| compound | space group | system | method | remark | result | lab value |
|---|---|---|---|---|---|---|
| HfPt3Te8 | C2/m | - | GGA-PBEsol | doubtful: it includes the strain energy of another functional's geometry | E_form -0.33 eV/atom | - |
| Sn2SSe | - | sheet | HSE06@PBE | - | calculated smallest direct gap 1.463 eV | - |
| Sn7ZnO8 | Cm | - | HSE06@PBE | - | calculated smallest direct gap 1.308 eV | - |
| W | - | - | GGA-PBE | - | V/N 16.0 Å3/atom | volume = 15.85 Å³/atom (298 K, diffraction) |
| LaYO3 | P3m1 | +3% uniaxial strain along [11-20], other dimensions held | HSE06@PBE | - | calculated smallest direct gap 6.207 eV | - |
| Hf2ZrMoN4 | P4mm | - | GGA-PBE | - | crystal density 10.86 g/cm^3; mean nearest-neighbor separation 2.194 Å; lattice parameter along the a axis 3.188 Å; cell length c 9.031 Å; mean distance between the zirconium site and the 6 closest atoms 2.270 Å | - |
| CoNiSi4 | C2/m | - | GGA-PBEsol | - | lattice parameter along the a axis 12.51 Å; cell length b 3.770 Å; cell length c 6.536 Å; crystal density 5.035 g/cm^3; mean nearest-neighbor separation 2.293 Å; angle β between the conventional lattice vectors a and c 100.1 deg | - |
| CuO4I | I-42m | on the lattice of AgO4I | r²SCAN+rVV10 | - | calculated band gap Eg 0.00 eV | - |